Simulation summary

monoclinic As<sub>2</sub>Se<sub>3</sub> (C2/m) (ε_[001] = +1%, uniaxial) was studied in PBE+D3(BJ), where its cell volume per atom equals 23 Å³/atom. In the lab, unstrained As2Se3 (C2/m) shows a volume of 23.13 Å³/atom (diffraction).
Within GFN1-xTB (tight binding), hexagonal MoNbS<sub>4</sub> (P-6m2) (+2.4% (0001) biaxial strain, out-of-plane dimension fixed) is found to have a density of electronic states g(E) within roughly 0.2 eV on either side of the Fermi level of 0.779 states/eV per atom, an energy relative to the unstrained structure of 10.32 meV/atom and an average in-plane stress (σ<sub>xx</sub> + σ<sub>yy</sub>)/2 (tensile > 0) of 3.730 GPa.
Within optB88-vdW, HfSn3S8 (R-3m) (+1.5% biaxial strain in the (0001) plane) is found to have a theoretical electronic band gap of 0.7 eV.
tetragonal ordered Sc<sub>0.75</sub>Al<sub>0.25</sub>N (I4/mmm) was studied in MACE-MPA-0 (machine-learned potential), where its cell volume per atom equals 11 Å³/atom.
Within GGA-PBE, monoclinic SiC (Cm) is found to have a density of electronic states g(E) within roughly 0.2 eV on either side of the Fermi level of 0.224 states/eV per atom.
trigonal TiSn (P-3m1) was studied in GGA-PBEsol, where its density of electronic states g(E) within roughly 0.2 eV on either side of the Fermi level equals 0.982 states/eV per atom, its average Fermi velocity equals 2.475 10⁵ m/s, its spin polarization around the Fermi energy equals -29.16 % and its largest atomic spin magnetic moment equals 0.827 μB.
CdZn2In2O6 (R3m) was studied in SevenNet-0 (machine-learned potential), where its enthalpy of formation equals -1.4 eV atom⁻¹.
Within GGA-PBEsol, gamma-Si3N4 (Fd-3m) (remark: doubtful: it includes the strain energy of another functional's geometry) is found to have a relative energy vs. the P63/m polymorph of 14.67 meV/atom.
Within r²SCAN+rVV10, WSTe (R3m) (-0.5% biaxial strain in the (0001) plane) is found to have an energy relative to the unstrained structure of 0.776 meV/atom and an average in-plane stress (σ<sub>xx</sub> + σ<sub>yy</sub>)/2 (tensile > 0) of -1.127 GPa.
rhombohedral ordered ScIn<sub>0.5</sub>Ga<sub>0.5</sub>Se<sub>3</sub> (R3) ((0001)-plane biaxial strain: +2%) was studied in r²SCAN, where its energy relative to the unstrained structure equals 7.001 meV/atom and its average in-plane stress (σ<sub>xx</sub> + σ<sub>yy</sub>)/2 (tensile > 0) equals 2.327 GPa.
rhombohedral Cs<sub>2</sub>LiLuCl<sub>6</sub> (R-3m) was studied in DFT-LDA, where its directionally averaged hole effective mass (harmonic mean) equals 1.722 m0.
Within PBE+U, tetragonal MnO (I-4m2) ((001)-plane biaxial strain: +1.5%) is found to have a magnetic moment of 0.0 μB per atom.
trigonal HfSnS<sub>4</sub> (P-3m1) was studied in r²SCAN+rVV10, where its theoretical E<sub>g</sub>^dir equals 2.029 eV.
trigonal Fe<sub>2</sub>Ni (P-3m1) was studied in DFT-LDA (remark: doubtful), where its cell volume per atom equals 10 Å³/atom.
α-SnCN<sub>2</sub>H<sub>5</sub>I<sub>3</sub> (Amm2) (+3% uniaxial deformation along [010], cell otherwise fixed) was studied in mBJ, where its theoretical E<sub>g</sub>^dir equals 1.229 eV.
monoclinic Ti<sub>2</sub>PtPdSi<sub>4</sub> (Pm) was studied in MACE-MPA-0 (machine-learned potential) (remark: doubtful: it relaxed to a cell whose proportions differ from the given one's by over 8%), where its G<sub>H</sub> equals 38.27 GPa, its E<sub>VRH</sub> equals 102.8 GPa, its Poisson's ratio (Voigt–Reuss–Hill average) equals 0.344, its polycrystalline P-wave velocity equals 4.885 km s⁻¹, its polycrystalline transverse sound velocity equals 2.385 km s⁻¹ and its Debye temperature derived from elastic moduli equals 318.4 K.
AlN (P63/mmc) (+0.75% uniaxial strain along [11-20]) was studied in GW (G0W0@PBE), where its theoretical electronic band gap equals 6.3 eV. As measured, AlN (phase not stated) has a band gap of 6.0 eV (gate dielectric).
Within GGA-PBE, Ca4BiSbO (I4mm) is found to have an electron effective mass of 0.21 m0.
Within r²SCAN, fcc Ag is found to have a single-crystal elastic constant C44 of 45.42 GPa, a Poisson's ratio (Voigt–Reuss–Hill average) of 0.370, a polycrystalline P-wave velocity of 3.734 km s⁻¹, a polycrystalline transverse sound velocity of 1.696 km s⁻¹ and a Debye temperature derived from elastic moduli of 220.1 K. In experiments on it, the C44 is 46.1 GPa (A1, single crystal, 298 K, adiabatic), the Poisson's ratio is 0.38 (fcc), the longitudinal speed of sound is 3.71 km/s (polycrystal), the transverse speed of sound is 1600 m/s and the Debye temperature is 215 K (fcc).
tetragonal ordered Ge<sub>0.5</sub>Sn<sub>0.5</sub>O (P4mm) was studied in MS2, where its theoretical electronic band gap equals 0.7 eV.
Ba3TiO5 (I4/mcm) (+0.5% biaxial strain in the (110) plane) was studied in GGA-PBE, where its theoretical E<sub>g</sub>^dir equals 2.753 eV.
Within GGA-PBE, trigonal Mg<sub>3</sub>Cd<sub>3</sub>S<sub>5</sub>Se (P3m1) is found to have a min. optical phonon freq. at Γ (imag. as negative) of 32.90 cm⁻¹.
Within GGA-PBEsol, rhombohedral CrNbCSi (R3m) ((0001)-plane biaxial strain: +1%) is found to have a magnetic moment of 0.1 μB per atom.
Within PET-MAD-S 1.6 (machine-learned potential), TlAlH4 (I4/mcm) (remark: without LO-TO splitting) is found to have a highest optical phonon frequency at Γ of 1909 cm⁻¹.